Calculated properties

FeAlO3 (R32), under an applied pressure of 4 GPa | DFT (PBEsol) | volume: 9.0 Å³/atom [experimental value: FeAlO3 (Pna21) at ambient pressure: volume = 9.85 Å³/atom (298 K, diffraction)]
Rb4TiPtH12 (P-3m1) | PET-MAD-S 1.6+D3(BJ) (machine-learned potential) | lowest optical phonon at the zone centre (negative if imaginary): 50.59 cm⁻¹
InTaCl8 (P2) | HSE06@PBE | calculated smallest direct gap: 4.200 eV
SnSSe (P21/m) | PBE+D3(BJ) | lattice constant a: 5.921 Å | lattice constant b: 3.757 Å | lattice constant c: 6.492 Å | density: 5.283 g/cm³ | mean distance to the nearest neighbour: 2.632 Å | β of the conventional cell: 90.56 °
LaScO3 (P3m1) | r2SCAN meta-GGA | density: 5.595 g/cm³ | mean distance to the nearest neighbour: 2.233 Å | lattice constant a: 3.696 Å | lattice constant c: 17.45 Å | mean distance from the Sc site to its 4 nearest neighbours: 2.149 Å [experimental value: LaScO3 (perovskite, Pnma): density = 5.786 g/cm³ (from unit-cell volume)]
PdNi (C2/m) | MACE-MPA-0 (machine-learned potential) | formation energy: 0.03 eV/atom
AgLiTa2S6 (Cmmm), under an applied pressure of 3 GPa | r2SCAN meta-GGA | density of states within about 0.2 eV of the Fermi level: 0.155 states/eV per atom
MoSeTe, atomically thin sheet | RPBE | calculated smallest direct gap: 1.202 eV
high quartz (silica), +1.5% uniaxial deformation along [1-100] | DFT (PBEsol) | volume: 13.9 Å³/atom [experimental value: unstrained SiO2 (P6222): volume = 13.23 Å³/atom (diffraction)]
ordered Zr0.25Ti0.75O2 (C222), -2.4% uniaxial deformation along [001] | DFT (PBE) | energy relative to the unstrained cell: 3.340 meV/atom | uniaxial stress, positive in tension: -3.466 GPa
NiSi2 (Fm-3m), -3% uniaxial strain along [001] | DFT (PBEsol) | lowest optical phonon at the zone centre (negative if imaginary): 308.1 cm⁻¹
LiVF5 (C2/c) | PBE+U | magnetic moment: 0.14 μB/atom
GeSi2N4 (Pm), [001], [010] shear strain component = +2.25% | GFN1-xTB (tight binding) | energy relative to the unstrained cell: 1.170 meV/atom | shear stress: 1.411 GPa
Zr2TiGeO8 (Cm), +3% equibiaxial strain in (100) | DFT-LDA (remark: doubtful) | hole mass (harmonic mean over directions): 5.234 m_e
tungsten mononitride (P63/mmc), -1.5% equibiaxial strain in (0001) | DFT (PBE) | volume: 10.0 Å³/atom [experimental value: unstrained WN (P-6m2): volume = 10.23 Å³/atom (diffraction)]
Pb3Ti2SnO9 (P4mm), -2.4% (001) biaxial strain, out-of-plane dimension fixed | r2SCAN meta-GGA | energy relative to the unstrained cell: 20.05 meV/atom | mean in-plane stress, positive in tension: -10.43 GPa